Computed values

1. rhombohedral Cr2(SO4)3 in R-3, no. 148: PBE0 (remark: in its own antiferromagnetic order) net magnetization 0.0 Bohr magnetons per atom
2. tetragonal TlInSe2 in I4/mcm, no. 140: rev-vdW-DF2 orientation-averaged shear modulus G 14.5 GPa, E (polycrystalline average) 37.1 GPa, ν_iso 0.283, C11 44.2 GPa, C12 17.4 GPa, C13 16.1 GPa; vs measured: C11 = 42.11 GPa (single crystal, ultrasonic pulse-echo overlap), C12 = 12.59 GPa (single crystal, ultrasonic pulse-echo overlap), C13 = 8.93 GPa (single crystal, ultrasonic pulse-echo overlap)
3. monoclinic Ca4GdO(BO3)3 in Cm, no. 8: RPBE orientation-averaged shear modulus G 40.1 GPa, E (polycrystalline average) 104 GPa, ν_iso 0.299, C11 146 GPa, C12 53.4 GPa, C13 61.7 GPa
4. hexagonal WB4 in P6_3/mmc, no. 194: HSEsol ΔE_f -0.3 eV per atom
5. sperrylite (PtAs2), with r2SCAN cell and atomic positions: HSE06 with spin-orbit coupling computed direct band gap 1.36 eV
6. cubic MgNi3C in Pm-3m, no. 221: rVV10 longitudinal sound velocity 6.16 km s⁻¹, shear wave velocity 2.83 km s⁻¹, Debye temperature θ_D 411 K; vs measured: Debye temperature = 280 K (cubic anti-perovskite)
7. eulytine (Bi4Si3O12): r²SCANh orientation-averaged shear modulus G 56.8 GPa, E (polycrystalline average) 132 GPa, ν_iso 0.161, C11 144 GPa, C12 25.0 GPa, C13 25.0 GPa
8. cubic NaI in Fm-3m, no. 225: LDA orientation-averaged shear modulus G 10.8 GPa, E (polycrystalline average) 27.5 GPa, ν_iso 0.279, C11 44.4 GPa, C12 9.0 GPa, C13 9.0 GPa; vs measured: shear modulus = 8.6 GPa (rock salt, single crystal, 295 K, Hill average of single-crystal constants, ultrasonic pulse), Young's modulus = 22 GPa, Poisson's ratio = 0.28 (single crystal, 300 K, isotropic average of handbook single-crystal elastic constants), C11 = 30.07 GPa (cubic, single crystal, 300 K), C12 = 9.12 GPa (300 K)
9. cubic LaIn3 in Pm-3m, no. 221: PBE0 V/N 27 Å3/atom
10. β-Ti3Au: vdW-DF2 ΔE_f -0.3 eV per atom
11. Ag7PbP3S12 in P21/c: optB86b-vdW V/N 21 Å3/atom; vs measured: volume = 21.37 Å³/atom (293 K, diffraction)
12. cubic SrF2 in Fm-3m, no. 225: vdW-DF-cx ΔE_f -4.0 eV per atom; vs measured: formation enthalpy = -1216.3 kJ/mol (298 K)
13. PbTaSe2 in P-6m2: B3LYP Debye temperature θ_D 195 K; vs measured: Debye temperature = 144 K (single crystal, calorimetric, low-temperature heat capacity)
14. LiAlSi2O6 in C2/c: r²SCAN+D3 unit-cell parameter a 9.459 Å, cell parameter along the b axis 8.355 Å, length of lattice vector c 5.205 Å, ∠(a, c) 110.37 °; vs measured: a = 9.465, b = 8.393, c = 5.219 Å (single crystal, single-crystal XRD at ambient pressure, on the paper's own axes)
15. 1T-TiTe2 in P-3m1: OFR2 net magnetization 0.0 Bohr magnetons per atom
16. paraelectric SbSI, cell and ions relaxed in r2SCAN+rVV10: G0W0@r²SCAN computed direct band gap 2.57 eV; vs measured: smallest direct gap = 1.88 eV (paraelectric, along c, 298 K, E parallel to c, absorption edge)
17. BaSn2S5 in Pccn: PBE+D3 unit-cell parameter a 6.680 Å, cell parameter along the b axis 10.674 Å, length of lattice vector c 11.221 Å; vs measured: a = 6.674, b = 10.607, c = 11.394 Å (293 K, diffraction, on the paper's own axes)
18. wurtzite BeO in P63mc: HSE06+D3 ε_s 7; vs measured: static permittivity = 6.8 (ceramic, at 1 MHz)
19. tetragonal Tl6SI4 in P4/mnc, no. 128, cell and ions relaxed in r2SCAN+rVV10: B3LYP (remark: it relaxed far from the starting structure) computed direct band gap 2.51 eV; vs measured: band gap = 2.04 eV
20. tetragonal UAs2 in P4/nmm, no. 129: PBE+D3 ΔE_f -0.7 eV per atom; vs measured: formation enthalpy = -252 kJ/mol (298 K)
21. bertrandite Be4Si2O7(OH)2: r2SCAN computed direct band gap 6.80 eV
22. orthorhombic Gd4GaSbS9 in Aea2, no. 41: r²SCAN+rVV10 ΔE_f -1.8 eV per atom
23. hexagonal W5B21 in P6_3/m, no. 176: LDA orientation-averaged shear modulus G 258 GPa, E (polycrystalline average) 605 GPa, ν_iso 0.171
24. BeAlSiO4(OH) in P21/c: LDA C33 322 GPa, C44 105 GPa, C66 80.2 GPa